DFT results

| Crystal | Symmetry | Case | Method | Remark | Cell volume per atom [Å^3/atom] | experiment |
|---|---|---|---|---|---|---|
| C10H5F5Fe | P21/m | at 3 GPa | SevenNet-l3i5+D3(BJ) (machine-learned potential) | doubtful: it relaxed to a cell whose proportions differ from the given one's by over 8% | 8.9 | C10H5F5Fe (P21/m) at ambient pressure: volume = 10.81 Å³/atom (100 K, diffraction) |
| GeMn3NiO7 | P63 | - | PBE+U | - | 11.3 | - |
| FeLi$_6$O$_4$ | No. 1 | - | PBE+U | - | 9.7 | - |
| NbW$_2$ZrC$_4$ | No. 12 | - | SevenNet-0 (machine-learned potential) | - | 11.3 | - |
| ZnIr$_3$La$_4$ | No. 25 | +1.5% uniaxial strain along [100] | PBEsol | - | 23.8 | - |
| Cu$_3$MoTe$_4$ | No. 215 | - | MACE-MPA-0 (machine-learned potential) | - | 26.3 | - |
| MnSn6 | Cmcm | - | PBEsol | - | 24.1 | - |
| Cs2AgBiCl6 double perovskite | Fm-3m | - | vdW-DF-C09 | - | 30.8 | volume = 31.43 Å³/atom (293 K, diffraction) |
| Rh$_3$V | No. 221 | - | r2SCAN | - | 13.5 | volume = 13.66 Å³/atom (diffraction) |
| InKSe | No. 63 | - | PBEsol | - | 30.8 | - |
| Al$_3$CuPt$_3$ | No. 160 | - | EAM (force field) | doubtful: it relaxed to a cell whose proportions differ from the given one's by over 8% | 15.1 | - |
| C$_4$H$_3$N$_3$ | No. 7 | - | rVV10 | - | 10.4 | volume = 10.74 Å³/atom (158 K, diffraction) |
| silver aluminium diselenide | No. 43 | - | r2SCAN | - | 24.6 | AgAlSe2 (I-42d): volume = 23.83 Å³/atom (diffraction) |
| In$_5$P$_2$Sb$_3$ | No. 71 | - | PET-MAD-S 1.6 (machine-learned potential) | - | 25.1 | - |
| Mg3Zn3S4Se2 | P3m1 | +1% uniaxial strain along [1-100] | HSE06 | - | 22.5 | - |
| AlAgClBr$_3$ | No. 1 | - | PET-MAD-S 1.6 (machine-learned potential) | - | 32.4 | - |
| Pb$_2$MgI$_6$ | No. 12 | - | r²SCAN+rVV10 | - | 40.2 | - |
| plutonium monosilicide | No. 62 | - | HSE06 | - | 22.6 | volume = 21.85 Å³/atom (diffraction) |
| Li$_5$NBr$_2$ | No. 71 | - | PBEsol | - | 16.8 | - |
| Ga$_2$Zn$_3$CdAg$_2$S$_8$ | No. 1 | at 2 GPa | HSE06 | - | 20.9 | - |
| Al$_3$Ga$_3$N$_4$As$_2$ | No. 156 | - | PBEsol | - | 14.1 | - |
| Ag$_3$Co$_4$ | No. 166 | -1.5% uniaxial strain along [11-20] | r2SCAN | - | 13.6 | - |
| MoTi$_3$Si$_4$C$_8$ | No. 160 | at 6 GPa | PBEsol | - | 11.2 | - |
| Lu$_2$YLa$_3$O$_9$ | No. 156 | - | HSE06 | - | 14.7 | - |
| CdMgO$_2$ | No. 129 | - | PBEsol | - | 11.4 | - |
| CuZn2AlTe4 | Aem2 | - | HSE06 | - | 28.4 | - |
| α-caesium lead triiodide | No. 221 | - | PBEsol | - | 49.1 | CsPbI3 (Pnma): volume = 44.39 Å³/atom (293 K, diffraction) |
| Fr2CuCl5 | P4/mmm | -0.75% biaxial strain in the (001) plane | r2SCAN | - | 34.0 | - |
| Ga$_3$AsSb$_2$ | No. 8 | - | r2SCAN | - | 21.9 | - |
| AgSe2O5 | C2/c | - | SevenNet-l3i5+D3(BJ) (machine-learned potential) | - | 15.7 | - |
| Al$_8$Ir | No. 139 | - | HSE06 | - | 15.4 | - |
| AgNi2Sn4 | R-3m | - | r2SCAN | - | 19.9 | - |